formula	space group	case	expt.	theory	volume [A^3/atom]
C13H10N4S5	C2	at 0.5 GPa	-	PET-OMat-S+D3(BJ) (machine-learned potential)	11.6
yttrium oxybromide	P4/nmm	-	-	optB88-vdW	20.3
ditungsten trinitride	P6$_{3}$/mmc	at a pressure of 6 GPa	-	rVV10	11.0
Ca$_{2}$FeO$_{3}$Cl	P4/nmm	-	volume = 14.44 Å³/atom (diffraction)	PBEsol	13.9